Computed values

We ran r2SCAN+rVV10 on SrZr2NbTe2 (P4/mmm) and found that its mass density is 7.04 g/cc, its energy above the lowest-energy combination of other phases is 247 meV per atom, its cohesion energy is 5.07 eV/atom and its D(EF) is 0.69 per eV per atom.

We ran r2SCAN+rVV10 on AsO5V (P-1, triclinic) and found that its atomic volume is 11.8 Å^3/atom. In the lab, AsO5V (P21/c) shows a volume of 11.92 Å³/atom (298 K, diffraction).

We ran PBEsol on N6NaPSi2Sr2 (P21/c, monoclinic) and found that its theoretical electronic band gap is 2.91 eV.

When the (101) surface plane of Cd3Ge2HgS8 (P-4, tetragonal) is calculated with HSE06, as a correction to r2SCAN+rVV10, the HSE06 ionization potential of the most stable surface is 7.08 eV and the HSE06 electron affinity is 4.21 eV.

We ran r2SCAN+rVV10 on the (001) surface plane of AsBeK (P4/nmm, tetragonal) and found that its ionisation potential from a semi-local functional is 1.55 eV and its semilocal EA is 0.20 eV.

We ran r2SCAN on F18Pb3Y4 (P-421c, tetragonal) and found that its net spin moment is 0.00 μB per atom.

We ran r2SCAN+U+rVV10 on CuLiO2 (C2/m, monoclinic) and found that its G is 47 GPa and its Young's modulus (Y) is 118 GPa.

We ran r2SCAN on Mg5Pt2 (Ibam) and found that its atomic volume is 18.1 Å^3/atom.

We ran r2SCAN on the (001) surface plane of Cr2Ti (I4/mmm, tetragonal) and found that its surface energy σ is 1.86 J m-2.

We ran r2SCAN on N9V7 (P63/mcm, hexagonal) (spin-restricted) and found that its atomic volume is 9.2 Å^3/atom.

We ran PBEsol on Ca10LaPd10F63 (P3) and found that its E_form is -2.38 eV/atom.

We ran r2SCAN on O4PbZr (Pc, monoclinic) and found that its mass density is 7.96 g/cc and its cohesion energy is 5.63 eV/atom.

When Bi2O3 (C2/m) (no spin) is calculated with r2SCAN, the mass density is 8.61 g/cc and the cohesion energy is 3.87 eV/atom. In the lab, Bi2O3 (P21/c) shows a cohesive energy of 3.61 eV per atom (heats of formation). In the lab, Bi2O3 (bismite, P21/c) shows a density of 9 g/cm³.

When the (02-21) surface plane of Ga2Ge3O14SnSr3 (P321, trigonal) is calculated with r2SCAN, the surface energy σ is 1.21 J m-2.

We ran the study of adsorption in HSE06+D4 (starting from r2SCAN+rVV10's structures) on the (100) surface of wurtzite-derived Zn2SbN3 (Cmc21) (slab: large) and found that its E_ads(O) from HSE06+D4 is 2.64 eV, its E_ads(S) from HSE06+D4 is 0.10 eV and its oxygen adsorption energy minus sulfur adsorption energy using HSE06 with the D4 dispersion correction is 2.54 eV.

When the (10-10) surface plane of LaNi5 (P6/mmm, hexagonal) is calculated with LDA, the surface energy σ is 2.11 J m-2.

We ran r2SCAN+rVV10 on GaLiMgPt (P-3m1, trigonal) and found that its mass density is 7.51 g/cc, its energy above the lowest-energy combination of other phases is 43 meV per atom, its cohesion energy is 3.80 eV/atom and its D(EF) is 0.36 per eV per atom.

When AsSn (Pbam, orthorhombic) is calculated with r2SCAN+rVV10, the net spin moment is 0.00 μB per atom.

We ran r2SCAN on Dy3O4I (P4/mmm) and found that its compression modulus is 71 GPa.

When the (110) surface plane of B2GeMo2 (P4/mbm, tetragonal) is calculated with r2SCAN, the work function φ is 4.32 eV.

We ran r2SCAN on the (10-2) surface plane of wurtzite-kesterite Ag2S4SiZn and found that its surface energy σ is 0.45 J m-2.

When LaZnSi (P-6m2) is calculated with r2SCAN, the E_form is -0.72 eV/atom.

We ran r2SCAN+rVV10 on Cs2Pt (P63/mmc, hexagonal) and found that its theoretical min. direct gap is 2.07 eV.

When Mg2GeSe3 (P-3m1) is calculated with r2SCAN, the theoretical electronic band gap is 1.25 eV.

We ran r2SCAN on the (010) surface plane of Cu2Ge3Sr3 (Cmcm, orthorhombic) and found that its surface energy σ is 0.78 J m-2.

We ran r2SCAN on Hf2Pd4Pt9 (Cmmm, orthorhombic) and found that its compression modulus is 227 GPa.

We ran r2SCAN on the (111) surface of YZn (Cmcm) and found that its work function φ is 3.48 eV.

We ran r2SCAN on B6AsP5 (C222) and found that its net spin moment is 0.00 μB per atom.

When BaSSe3Sn2Sr (P21, monoclinic) is calculated with r2SCAN, the net spin moment is 0.00 μB per atom.

We ran r2SCAN on Bi3Ge2O11Pt (P222, orthorhombic) and found that its mass density is 9.57 g/cc, its energy above the lowest-energy combination of other phases is 27 meV per atom, its cohesion energy is 4.36 eV/atom and its D(EF) is 0.13 per eV per atom.

When Cu as a dilute alloying solute in B3Fe (P-6m2, hexagonal) is calculated with r2SCAN, the B-site substitutional solution enthalpy of Cu is 2.87 eV, the E_sol(Cu_B) at the solubility limit is 2.87 eV and the volume change per Cu atom substituting for B is 7.4 Å³.

When Ni2IrPd7 (P4/mmm) is calculated with r2SCAN, the largest site-resolved magnetic moment is 0.84 μ_B, the saturation magnetization is 0.13 T, the abs((N_↑ − N_↓)/(N_↑ + N_↓)) at EF is 30 % and the energy advantage of parallel spin alignment over the best alternative arrangement is -18 meV per magnetic atom.